Crystal & Space group & experiment & Theory & Volume per atom [Å³ per atom] \\
\hline
TiPd$_{2}$Au$_{4}$ & C2/m & - & r²SCAN & 16 \\
Sc$_{3}$As$_{2}$ & Pnma & volume = 20.49 Å³/atom (diffraction) & PBEsol & 20 \\
SrAu3Sn3 & Pmmn & - & PBEsol & 24 \\
CaMgP$_{2}$Se$_{6}$ & R3 & - & rev-vdW-DF2 & 25 \\
Ag2Zn2TeO6 & C2/m & - & r2SCAN+D3(BJ) & 14 \\
CaCu$_{2}$AsSb & P3m1 & - & MACE-MPA-0 (machine-learned potential) & 22 \\
FeRuAg2O8 & I-4 & - & r²SCAN & 12 \\
Mn3Ga4 & R-3m & - & PET-OMat-S (machine-learned potential) & 15 \\
CdSnP$_{2}$ & P-4m2 & - & SevenNet-0 (machine-learned potential) & 26 \\
Ga2GeTe & I-42d & - & PET-MAD-S 1.6 (machine-learned potential) & 26 \\
Sn$_{2}$Ge$_{8}$Se$_{5}$STe$_{4}$ & Amm2 & - & PET-MAD-S 1.6 (machine-learned potential) & 26 \\
InGaP$_{2}$ & P4/mmm & - & HSE06 & 19 \\